Computed values

Q: What does r²SCAN give for the Al3LaO6(110) surface (space group C2/c, no. 15) (top layer O, then LaAlO2, from the bulk band edges)?
A: The electron affinity (EA) is 3.65 eV.

Task: estimate the r²SCAN result for the (131) surface of CaPdPt2O6 (space group Cmmm) (ending in O over CaPtO2, from the bulk band edges).
Answer: electron affinity (EA) 4.72 eV

Q: What does r²SCAN give for the (11-22) surface of CaAl12Si4O27 (space group P-3) (ending in O (out of 3 O) over half a plane of O, 2 O (out of 3 O) and O, from the bulk band edges)?
A: The electron affinity (EA) is 1.67 eV.

Q: What does HSE give for the InSe(110) surface (space group Pnnm, no. 58) (top layer Se, then Se and In, from the bulk band edges)?
A: The electron affinity (EA) is 4.55 eV.
When InSe (layered, R3m) is measured, the electron affinity is 4.45 eV (few layers).

Task: estimate the r²SCAN result for the CuSr2F6(001) surface (space group Cmce, no. 64) (top layer half a layer of F, then 2 F and Sr2Cu, from the bulk band edges).
Answer: electron affinity (EA) 4.55 eV

Task: estimate the r2SCAN+U result for the V3IrO9(10-1) surface (space group C2/c, no. 15) (top layer O, then O, from the bulk band edges).
Answer: electron affinity (EA) 6.27 eV

Q: What does HSE give for the Sr6PtC2N7(110) surface (space group P21212, no. 18) (top layer Sr, then N, Sr, N and 2 N, from the bulk band edges)?
A: The electron affinity (EA) is 1.48 eV.

Task: estimate the r2SCAN+rVV10 result for the C8H7NdO9(011) surface (space group P-1, no. 2) (top layer H, then half a layer of H and O, from the bulk band edges) (remark: 4f levels left out).
Answer: electron affinity (EA) 1.82 eV

Q: What does r2SCAN+rVV10 give for the C8H6Br2Cl2CuN4(011) surface (space group P21/c, no. 14) (top layer Cl, then N, half a layer of C2H2, C, Cl and C, from the bulk band edges)?
A: The electron affinity (EA) is 4.91 eV.

Q: What does r²SCAN give for the BaSrO4(100) surface (space group C2/m, no. 12) (top layer 2 O, then BaSr, from the bulk band edges)?
A: The electron affinity (EA) is 1.33 eV.

Q: What does HSE give for the (103) surface of Sr2Fe2OSe2F2 (space group I4/mmm) (ending in Se over F, from the bulk band edges)?
A: The electron affinity (EA) is 2.28 eV.

Task: estimate the r2SCAN+U result for the (311) surface of Ni4TiGeO8 (space group F-43m) (ending in half a plane of Ni over 4 O and Ge, from the bulk band edges).
Answer: electron affinity (EA) 3.56 eV

Q: What does HSE give for the VHfF6(100) surface (space group Fm-3m, no. 225) (top layer half a layer of F, then HfVF4, 2 F and HfVF4, from the bulk band edges)?
A: The electron affinity (EA) is 2.01 eV.

Task: estimate the r2SCAN+U result for the (010) surface of Ba3Mo2O2(PO4)4 (space group P-1) (ending in O over O and Ba2O2, from the bulk band edges).
Answer: electron affinity (EA) 3.21 eV

Q: What does r²SCAN give for the IrBaSbO6(10-10) surface (space group P312, no. 149) (top layer Sb, then 2 O, from the bulk band edges)?
A: The electron affinity (EA) is 5.00 eV.

Task: estimate the r²SCAN result for the (110) surface of Na2CuAs (space group Cmcm) (ending in Na over As, from the bulk band edges).
Answer: electron affinity (EA) 1.97 eV

Task: estimate the r²SCAN result for the K3HoP2O8(001) surface (space group P21/m, no. 11) (top layer O, then K, from the bulk band edges) (remark: 4f levels left out).
Answer: electron affinity (EA) -1.35 eV

Task: estimate the r²SCAN result for the Sn3Ba4O10(100) surface (space group Cmce, no. 64) (top layer half a layer of O, then 2 O and Ba4Sn3O4, from the bulk band edges).
Answer: electron affinity (EA) 2.60 eV

Q: What does HSE give for the WSc2Ba3O9(10-10) surface (space group P-3m1, no. 164) (top layer half a layer of O, then BaSc, from the bulk band edges)?
A: The electron affinity (EA) is 3.15 eV.

Task: estimate the r2SCAN+rVV10 result for the NbS4(11-1) surface (space group C2/c, no. 15) (top layer 3 S, then S, from the bulk band edges).
Answer: electron affinity (EA) 3.76 eV

Task: estimate the HSE result for the (001) surface of Ba5P4 (space group Pnma) (ending in 2 Ba over 2 Ba and P, from the bulk band edges).
Answer: electron affinity (EA) 0.58 eV

Q: What does HSE give for the BeAs2(11-1) surface (space group C2/c, no. 15) (top layer Be3As3, then 4 As, from the bulk band edges)?
A: The electron affinity (EA) is 4.05 eV.

Task: estimate the HSE result for the V2CoSe4(001) surface (space group C2/m, no. 12) (top layer Se, then half a layer of Co and V, from the bulk band edges).
Answer: electron affinity (EA) 4.82 eV

Task: estimate the r²SCAN result for the (10-10) surface of ZnS (space group P3m1) (ending in Zn2S2 (out of Zn3S3) over Zn3S3, from the bulk band edges).
Answer: electron affinity (EA) 3.63 eV
In the lab, ZnS (phase not stated) shows an electron affinity of 3.9 eV (300 K).